First-principles data

CAM-B3LYP run on GePb2Te3 in P-3m1, at 4 gigapascals finished: mean atomic volume = 30.6 Å^3/atom
PET-OMAD-S (machine-learned potential) run on BaLaTe2 in C2/m finished: mean atomic volume = 36.4 Å^3/atom
LAK run on CuIn2 in Fm-3m finished: mean atomic volume = 22.5 Å^3/atom
PET-OMat-S (machine-learned potential) run on Pb3HgS4 in P4/mmm finished: mean atomic volume = 25.9 Å^3/atom
HSEsol run on Cs2WOCl5 in I4mm finished: mean atomic volume = 28.8 Å^3/atom
DFT-HSE06 run on ordered Fe4CoSn0.5Ge0.5 in I4/mmm finished: mean atomic volume = 13.3 Å^3/atom
DFT-HSE06 run on chalcopyrite silver aluminum disulfide in I-42d finished: mean atomic volume = 21.4 Å^3/atom [expt.: volume = 20.80 Å³/atom (diffraction)]
DFT-HSE06 run on Au3In in I4/mmm finished: mean atomic volume = 18.4 Å^3/atom [expt.: Au3In (Pmmn): volume = 17.98 Å³/atom (diffraction)]
r2SCAN+rVV10 run on AgCuZnAl in F-43m finished: mean atomic volume = 14.1 Å^3/atom
DFT-PBEsol run on Ta5Ge in Cmmm finished: mean atomic volume = 17.1 Å^3/atom
DFT-HSE06 run on Sn2CSi5 in P-42m finished: mean atomic volume = 20.1 Å^3/atom
TM run on MnOsSi4 in P4/mmm finished: mean atomic volume = 13.6 Å^3/atom